Computed values

Within r2SCAN+U, CdZn3Ni4Pd2Pt2O16 (C2) (temperature: 300, grain: 50) (remark: without scattering by spins) is found to have a phonon thermal conductivity κ$_{ph}$ in the direction where it is highest, from the Boltzmann equation with r2SCAN+U at 300 K of 16.51 W/m·K, an average κ$_L$ at 300 K without isotope scattering (r2SCAN+U, phonon BTE) of 16.43 W/m·K, a r2SCAN+U phonon thermal conductivity in the a direction at 300 K from Boltzmann transport theory of 16.24 W/m·K, a κ$_{lat}$,b (300 K, BTE, r²SCAN+U) of 16.51 W/m·K and a lattice thermal conductivity along the c axis at 300 K (BTE, r2SCAN+U) of 15.80 W/m·K.
Within r2SCAN+U, orthorhombic tungsten dioxide (temperature: 300, grain: 50) is found to have a phonon thermal conductivity κ$_{ph}$ in the direction where it is highest, from the Boltzmann equation with r2SCAN+U at 300 K of 33.01 W/m·K, an average κ$_L$ at 300 K without isotope scattering (r2SCAN+U, phonon BTE) of 28.10 W/m·K, a four-phonon scattering fraction for heat-carrying modes at 300 K from the Boltzmann transport equation with r2SCAN+U of 1.5 %, a phonon mean free path at 50% cumulative lattice thermal conductivity at 300 K (BTE, r2SCAN+U) of 151.7 nm, a r2SCAN+U phonon thermal conductivity in the a direction at 300 K from Boltzmann transport theory of 33.01 W/m·K and a κ$_{lat}$,b (300 K, BTE, r²SCAN+U) of 29.30 W/m·K.
Within r2SCAN+U, AlMoO$_3$ (aluminum molybdenum oxide) (R3c, No. 161) (temperature: 300) (remark: without scattering by spins) is found to have a phonon thermal conductivity κ$_{ph}$ in the direction where it is highest, from the Boltzmann equation with r2SCAN+U at 300 K of 14.95 W/m·K, an average κ$_L$ at 300 K without isotope scattering (r2SCAN+U, phonon BTE) of 13.97 W/m·K, a r2SCAN+U phonon thermal conductivity in the a direction at 300 K from Boltzmann transport theory of 12.94 W/m·K, a κ$_{lat}$,b (300 K, BTE, r²SCAN+U) of 12.94 W/m·K and a lattice thermal conductivity along the c axis at 300 K (BTE, r2SCAN+U) of 14.95 W/m·K.
Cu$_2$MgTiO$_4$ (copper magnesium titanium oxide) (C2/m, No. 12) (temperature: 300) was studied in r2SCAN+U, where its phonon thermal conductivity κ$_{ph}$ in the direction where it is highest, from the Boltzmann equation with r2SCAN+U at 300 K equals 14.71 W/m·K, its average κ$_L$ at 300 K without isotope scattering (r2SCAN+U, phonon BTE) equals 10.50 W/m·K, its four-phonon scattering fraction for heat-carrying modes at 300 K from the Boltzmann transport equation with r2SCAN+U equals 20.4 %, its phonon mean free path at 50% cumulative lattice thermal conductivity at 300 K (BTE, r2SCAN+U) equals 30.9 nm, its r2SCAN+U phonon thermal conductivity in the a direction at 300 K from Boltzmann transport theory equals 14.43 W/m·K and its κ$_{lat}$,b (300 K, BTE, r²SCAN+U) equals 9.63 W/m·K.
MnInAsO$_6$ (P312, No. 149) (temperature: 300) was studied in r2SCAN+U (remark: without scattering by spins), where its phonon thermal conductivity κ$_{ph}$ in the direction where it is highest, from the Boltzmann equation with r2SCAN+U at 300 K equals 21.89 W/m·K, its average κ$_L$ at 300 K without isotope scattering (r2SCAN+U, phonon BTE) equals 20.45 W/m·K, its r2SCAN+U phonon thermal conductivity in the a direction at 300 K from Boltzmann transport theory equals 21.89 W/m·K, its κ$_{lat}$,b (300 K, BTE, r²SCAN+U) equals 21.89 W/m·K and its lattice thermal conductivity along the c axis at 300 K (BTE, r2SCAN+U) equals 17.47 W/m·K.
vanadium dioxide (Pbca, No. 61) (temperature: 300) was studied in r2SCAN+U (remark: without scattering by spins), where its phonon thermal conductivity κ$_{ph}$ in the direction where it is highest, from the Boltzmann equation with r2SCAN+U at 300 K equals 13.74 W/m·K, its average κ$_L$ at 300 K without isotope scattering (r2SCAN+U, phonon BTE) equals 12.61 W/m·K, its r2SCAN+U phonon thermal conductivity in the a direction at 300 K from Boltzmann transport theory equals 11.34 W/m·K, its κ$_{lat}$,b (300 K, BTE, r²SCAN+U) equals 13.74 W/m·K and its lattice thermal conductivity along the c axis at 300 K (BTE, r2SCAN+U) equals 12.60 W/m·K. When VO2 (P21/c) is measured, the thermal conductivity is 3.5 W/(m K) (polycrystal, 99% dense, 295 K, laser flash).
Within r2SCAN+U, Sm2VO5 (Pnma) (temperature: 300) (remark: without scattering by spins) is found to have a phonon thermal conductivity κ$_{ph}$ in the direction where it is highest, from the Boltzmann equation with r2SCAN+U at 300 K of 10.00 W/m·K, an average κ$_L$ at 300 K without isotope scattering (r2SCAN+U, phonon BTE) of 7.08 W/m·K, a r2SCAN+U phonon thermal conductivity in the a direction at 300 K from Boltzmann transport theory of 5.14 W/m·K, a κ$_{lat}$,b (300 K, BTE, r²SCAN+U) of 10.00 W/m·K and a lattice thermal conductivity along the c axis at 300 K (BTE, r2SCAN+U) of 5.82 W/m·K.
Within r2SCAN+U, NiCoO$_2$ (nickel cobalt oxide) (P4/mmm, No. 123) (temperature: 300, grain: 20) (remark: without scattering by spins) is found to have a phonon thermal conductivity κ$_{ph}$ in the direction where it is highest, from the Boltzmann equation with r2SCAN+U at 300 K of 30.71 W/m·K, an average κ$_L$ at 300 K without isotope scattering (r2SCAN+U, phonon BTE) of 28.29 W/m·K, a r2SCAN+U phonon thermal conductivity in the a direction at 300 K from Boltzmann transport theory of 29.79 W/m·K, a κ$_{lat}$,b (300 K, BTE, r²SCAN+U) of 25.94 W/m·K and a lattice thermal conductivity along the c axis at 300 K (BTE, r2SCAN+U) of 27.82 W/m·K.
Within r2SCAN+U, Mo2O3 (R-3c) (temperature: 300) (remark: without scattering by spins) is found to have a phonon thermal conductivity κ$_{ph}$ in the direction where it is highest, from the Boltzmann equation with r2SCAN+U at 300 K of 41.17 W/m·K, an average κ$_L$ at 300 K without isotope scattering (r2SCAN+U, phonon BTE) of 31.42 W/m·K, a r2SCAN+U phonon thermal conductivity in the a direction at 300 K from Boltzmann transport theory of 24.43 W/m·K, a κ$_{lat}$,b (300 K, BTE, r²SCAN+U) of 24.43 W/m·K and a lattice thermal conductivity along the c axis at 300 K (BTE, r2SCAN+U) of 41.17 W/m·K.
BaCu$_2$O$_4$ (barium copper oxide) (Fmmm, No. 69) (temperature: 300) was studied in r2SCAN+U, where its phonon thermal conductivity κ$_{ph}$ in the direction where it is highest, from the Boltzmann equation with r2SCAN+U at 300 K equals 31.87 W/m·K, its average κ$_L$ at 300 K without isotope scattering (r2SCAN+U, phonon BTE) equals 14.20 W/m·K, its four-phonon scattering fraction for heat-carrying modes at 300 K from the Boltzmann transport equation with r2SCAN+U equals 10.8 %, its phonon mean free path at 50% cumulative lattice thermal conductivity at 300 K (BTE, r2SCAN+U) equals 17.7 nm, its r2SCAN+U phonon thermal conductivity in the a direction at 300 K from Boltzmann transport theory equals 31.87 W/m·K and its κ$_{lat}$,b (300 K, BTE, r²SCAN+U) equals 4.05 W/m·K.
Within r2SCAN+U, MgNiO$_2$ (magnesium nickel oxide) (R$\bar{3}$m, No. 166) (temperature: 300, grain: 20) (remark: without scattering by spins) is found to have a phonon thermal conductivity κ$_{ph}$ in the direction where it is highest, from the Boltzmann equation with r2SCAN+U at 300 K of 27.35 W/m·K, an average κ$_L$ at 300 K without isotope scattering (r2SCAN+U, phonon BTE) of 27.36 W/m·K, a r2SCAN+U phonon thermal conductivity in the a direction at 300 K from Boltzmann transport theory of 27.35 W/m·K, a κ$_{lat}$,b (300 K, BTE, r²SCAN+U) of 27.35 W/m·K and a lattice thermal conductivity along the c axis at 300 K (BTE, r2SCAN+U) of 22.66 W/m·K.
ordered Cd$_{0.5}$Zn$_{0.5}$NiPtO$_4$ (C222$_1$, No. 20) (temperature: 300, grain: 50) was studied in r2SCAN+U (remark: without scattering by spins), where its phonon thermal conductivity κ$_{ph}$ in the direction where it is highest, from the Boltzmann equation with r2SCAN+U at 300 K equals 12.83 W/m·K, its average κ$_L$ at 300 K without isotope scattering (r2SCAN+U, phonon BTE) equals 12.62 W/m·K, its r2SCAN+U phonon thermal conductivity in the a direction at 300 K from Boltzmann transport theory equals 12.65 W/m·K, its κ$_{lat}$,b (300 K, BTE, r²SCAN+U) equals 11.89 W/m·K and its lattice thermal conductivity along the c axis at 300 K (BTE, r2SCAN+U) equals 12.83 W/m·K.
Within r2SCAN+U, Y$_2$NiGeO$_6$ (P2$_1$/c, No. 14) (temperature: 300) (remark: without scattering by spins) is found to have a phonon thermal conductivity κ$_{ph}$ in the direction where it is highest, from the Boltzmann equation with r2SCAN+U at 300 K of 7.55 W/m·K, an average κ$_L$ at 300 K without isotope scattering (r2SCAN+U, phonon BTE) of 7.26 W/m·K, a r2SCAN+U phonon thermal conductivity in the a direction at 300 K from Boltzmann transport theory of 7.25 W/m·K, a κ$_{lat}$,b (300 K, BTE, r²SCAN+U) of 6.92 W/m·K and a lattice thermal conductivity along the c axis at 300 K (BTE, r2SCAN+U) of 7.49 W/m·K.
BaCu$_6$O$_4$ (barium copper oxide) (Pnna, No. 52) (temperature: 300) was studied in r2SCAN+U, where its phonon thermal conductivity κ$_{ph}$ in the direction where it is highest, from the Boltzmann equation with r2SCAN+U at 300 K equals 1.08 W/m·K, its average κ$_L$ at 300 K without isotope scattering (r2SCAN+U, phonon BTE) equals 0.98 W/m·K, its four-phonon scattering fraction for heat-carrying modes at 300 K from the Boltzmann transport equation with r2SCAN+U equals 17.5 %, its phonon mean free path at 50% cumulative lattice thermal conductivity at 300 K (BTE, r2SCAN+U) equals 12.7 nm, its r2SCAN+U phonon thermal conductivity in the a direction at 300 K from Boltzmann transport theory equals 0.81 W/m·K and its κ$_{lat}$,b (300 K, BTE, r²SCAN+U) equals 1.08 W/m·K.
Within r2SCAN+U, V$_6$Si$_4$O$_{17}$ (P1, No. 1) (temperature: 300) (remark: without scattering by spins) is found to have a phonon thermal conductivity κ$_{ph}$ in the direction where it is highest, from the Boltzmann equation with r2SCAN+U at 300 K of 10.16 W/m·K, an average κ$_L$ at 300 K without isotope scattering (r2SCAN+U, phonon BTE) of 7.33 W/m·K, a r2SCAN+U phonon thermal conductivity in the a direction at 300 K from Boltzmann transport theory of 10.09 W/m·K, a κ$_{lat}$,b (300 K, BTE, r²SCAN+U) of 9.28 W/m·K and a lattice thermal conductivity along the c axis at 300 K (BTE, r2SCAN+U) of 3.22 W/m·K.
Within r2SCAN+U, Cs$_3$NiO$_3$ (cesium nickel oxide) (P2$_1$/c, No. 14) (temperature: 300) (remark: without scattering by spins) is found to have a phonon thermal conductivity κ$_{ph}$ in the direction where it is highest, from the Boltzmann equation with r2SCAN+U at 300 K of 0.58 W/m·K, an average κ$_L$ at 300 K without isotope scattering (r2SCAN+U, phonon BTE) of 0.49 W/m·K, a r2SCAN+U phonon thermal conductivity in the a direction at 300 K from Boltzmann transport theory of 0.51 W/m·K, a κ$_{lat}$,b (300 K, BTE, r²SCAN+U) of 0.45 W/m·K and a lattice thermal conductivity along the c axis at 300 K (BTE, r2SCAN+U) of 0.47 W/m·K.
Within r2SCAN+U+rVV10, vanadium pentoxide (C2/m, No. 12) (temperature: 300) is found to have a phonon thermal conductivity κ$_{ph}$ in the direction where it is highest, from the Boltzmann equation with r2SCAN+U at 300 K of 11.35 W/m·K, an average κ$_L$ at 300 K without isotope scattering (r2SCAN+U, phonon BTE) of 7.31 W/m·K, a four-phonon scattering fraction for heat-carrying modes at 300 K from the Boltzmann transport equation with r2SCAN+U of 10.5 %, a phonon mean free path at 50% cumulative lattice thermal conductivity at 300 K (BTE, r2SCAN+U) of 22.1 nm, a r2SCAN+U phonon thermal conductivity in the a direction at 300 K from Boltzmann transport theory of 6.59 W/m·K and a κ$_{lat}$,b (300 K, BTE, r²SCAN+U) of 11.35 W/m·K. In the lab, V2O5 (Pmmn) shows a thermal conductivity of 4.4 W/(m K) (298 K).
Within r2SCAN+U, HfV3O8 (Pc) (temperature: 300) (remark: without scattering by spins) is found to have a phonon thermal conductivity κ$_{ph}$ in the direction where it is highest, from the Boltzmann equation with r2SCAN+U at 300 K of 4.33 W/m·K, an average κ$_L$ at 300 K without isotope scattering (r2SCAN+U, phonon BTE) of 3.50 W/m·K, a r2SCAN+U phonon thermal conductivity in the a direction at 300 K from Boltzmann transport theory of 2.86 W/m·K, a κ$_{lat}$,b (300 K, BTE, r²SCAN+U) of 3.33 W/m·K and a lattice thermal conductivity along the c axis at 300 K (BTE, r2SCAN+U) of 4.33 W/m·K.
CdMnFe$_4$O$_8$ (cadmium manganese iron oxide) (F$\bar{4}$3m, No. 216) (temperature: 300, grain: 50) was studied in r2SCAN+U (remark: without scattering by spins), where its phonon thermal conductivity κ$_{ph}$ in the direction where it is highest, from the Boltzmann equation with r2SCAN+U at 300 K equals 10.20 W/m·K, its average κ$_L$ at 300 K without isotope scattering (r2SCAN+U, phonon BTE) equals 10.32 W/m·K, its r2SCAN+U phonon thermal conductivity in the a direction at 300 K from Boltzmann transport theory equals 10.20 W/m·K, its κ$_{lat}$,b (300 K, BTE, r²SCAN+U) equals 10.20 W/m·K and its lattice thermal conductivity along the c axis at 300 K (BTE, r2SCAN+U) equals 10.20 W/m·K.
Within r2SCAN+U, Tl$_5$V$_3$O$_{12}$ (thallium vanadium oxide) (C2/c, No. 15) (temperature: 300) is found to have a phonon thermal conductivity κ$_{ph}$ in the direction where it is highest, from the Boltzmann equation with r2SCAN+U at 300 K of 0.78 W/m·K, an average κ$_L$ at 300 K without isotope scattering (r2SCAN+U, phonon BTE) of 0.69 W/m·K, a four-phonon scattering fraction for heat-carrying modes at 300 K from the Boltzmann transport equation with r2SCAN+U of 25.3 %, a phonon mean free path at 50% cumulative lattice thermal conductivity at 300 K (BTE, r2SCAN+U) of 1.0 nm, a r2SCAN+U phonon thermal conductivity in the a direction at 300 K from Boltzmann transport theory of 0.69 W/m·K and a κ$_{lat}$,b (300 K, BTE, r²SCAN+U) of 0.60 W/m·K.
Within r2SCAN+U, Al$_2$WO$_6$ (aluminum tungsten oxide) (P4$_2$/mnm, No. 136) (temperature: 300, grain: 20) is found to have a phonon thermal conductivity κ$_{ph}$ in the direction where it is highest, from the Boltzmann equation with r2SCAN+U at 300 K of 15.78 W/m·K, an average κ$_L$ at 300 K without isotope scattering (r2SCAN+U, phonon BTE) of 15.46 W/m·K, a four-phonon scattering fraction for heat-carrying modes at 300 K from the Boltzmann transport equation with r2SCAN+U of 3.0 %, a phonon mean free path at 50% cumulative lattice thermal conductivity at 300 K (BTE, r2SCAN+U) of 64.0 nm, a r2SCAN+U phonon thermal conductivity in the a direction at 300 K from Boltzmann transport theory of 15.78 W/m·K and a κ$_{lat}$,b (300 K, BTE, r²SCAN+U) of 15.78 W/m·K.
Within r2SCAN+U, 2H-YCuO$_2$ (temperature: 300) is found to have a phonon thermal conductivity κ$_{ph}$ in the direction where it is highest, from the Boltzmann equation with r2SCAN+U at 300 K of 30.07 W/m·K, an average κ$_L$ at 300 K without isotope scattering (r2SCAN+U, phonon BTE) of 24.31 W/m·K, a four-phonon scattering fraction for heat-carrying modes at 300 K from the Boltzmann transport equation with r2SCAN+U of 11.8 %, a phonon mean free path at 50% cumulative lattice thermal conductivity at 300 K (BTE, r2SCAN+U) of 193.7 nm, a r2SCAN+U phonon thermal conductivity in the a direction at 300 K from Boltzmann transport theory of 20.75 W/m·K and a κ$_{lat}$,b (300 K, BTE, r²SCAN+U) of 20.75 W/m·K.
Within r2SCAN+U, AgCu$_3$O$_2$ (silver copper oxide) (Cmce, No. 64) (temperature: 300) is found to have a phonon thermal conductivity κ$_{ph}$ in the direction where it is highest, from the Boltzmann equation with r2SCAN+U at 300 K of 1.78 W/m·K, an average κ$_L$ at 300 K without isotope scattering (r2SCAN+U, phonon BTE) of 1.46 W/m·K, a four-phonon scattering fraction for heat-carrying modes at 300 K from the Boltzmann transport equation with r2SCAN+U of 20.8 %, a phonon mean free path at 50% cumulative lattice thermal conductivity at 300 K (BTE, r2SCAN+U) of 2.6 nm, a r2SCAN+U phonon thermal conductivity in the a direction at 300 K from Boltzmann transport theory of 1.31 W/m·K and a κ$_{lat}$,b (300 K, BTE, r²SCAN+U) of 1.78 W/m·K.
Hf$_2$V$_2$O$_9$ (hafnium vanadium oxide) (C2/m, No. 12) (temperature: 300) was studied in r2SCAN+U, where its phonon thermal conductivity κ$_{ph}$ in the direction where it is highest, from the Boltzmann equation with r2SCAN+U at 300 K equals 4.72 W/m·K, its average κ$_L$ at 300 K without isotope scattering (r2SCAN+U, phonon BTE) equals 4.61 W/m·K, its four-phonon scattering fraction for heat-carrying modes at 300 K from the Boltzmann transport equation with r2SCAN+U equals 13.7 %, its phonon mean free path at 50% cumulative lattice thermal conductivity at 300 K (BTE, r2SCAN+U) equals 22.7 nm, its r2SCAN+U phonon thermal conductivity in the a direction at 300 K from Boltzmann transport theory equals 4.67 W/m·K and its κ$_{lat}$,b (300 K, BTE, r²SCAN+U) equals 4.51 W/m·K.